When YPb2 (space group P6/mmm) is calculated with PET-MAD-S 1.6 (machine-learned potential), the atomic volume is 29 Å^3/atom. Measurements on YPb2 (Cmcm) find a volume of 27.77 Å³/atom (diffraction). We ran DFT (PBE) on Hf2SnSiO8 (space group I-4m2) (+3% biaxial strain in the (001) plane) and found that its atomic volume is 13 Å^3/atom. We ran DFT (PBE) on TiSi (space group Cmmm) (+3% biaxial strain in the (001) plane) and found that its atomic volume is 15 Å^3/atom. When CoNiCuAl3 (space group Amm2) is calculated with EAM (force field), the atomic volume is 13 Å^3/atom.